We ran non-SCC DFTB (tight binding) on silica (Pccn, no. 56) and found that its volume is 13 Å³ per atom. Experimentally, SiO2 (P3221) has a volume of 12.56 Å³/atom (298 K, diffraction).
We ran EAM (force field) on ordered W0.25Mo0.75 (P2/m, no. 10) (-3% biaxial strain in the (001) plane) and found that its volume is 15 Å³ per atom.
When Ni8CoGdSi2 (I4_1/amd, no. 141) is calculated with PBE+U, the volume is 12 Å³ per atom.
When HfNbCN (P4/mmm) is calculated with MACE-MPA-0 (machine-learned potential), the volume is 12 Å³ per atom.